First-principles data

monoclinic Pb<sub>3</sub>S<sub>2</sub>Br<sub>2</sub> (space group C2/m); mBEEF; V/N 33.7 Å3/atom
rhombohedral AuCa<sub>2</sub>N (space group R3m); HSE06 hybrid DFT; V/N 20.5 Å3/atom; vs measured: AuCa2N (Cmcm): volume 19.89 Å³/atom (diffraction)